Computed values

Rb2Mn7S8 (rubidium manganese sulfide) [C222]
functional: PBE
volume: 23.0 Å³ per atom

CsScSe2 (cesium scandium selenide) [P63/mmc]
functional: r²SCAN+rVV10
volume: 28.7 Å³ per atom

intermetallic ReZn [R-3m]
functional: r²SCAN
volume: 14.3 Å³ per atom

VReF6 (vanadium rhenium fluoride) [R3]
functional: r²SCAN+U
volume: 13.4 Å³ per atom

Na3CuTe2 [Ibam]
functional: r²SCAN
volume: 31.0 Å³ per atom

intermetallic La3Cu3Bi4 [I-43d]
functional: r²SCAN
volume: 25.6 Å³ per atom

intermetallic La4Pd5Bi4 [P-43m]
functional: r²SCAN
volume: 26.1 Å³ per atom

intermetallic Zr3Co [Cmcm]
functional: LDA
volume: 18.4 Å³ per atom
experimental value: volume 19.83 Å³/atom (diffraction)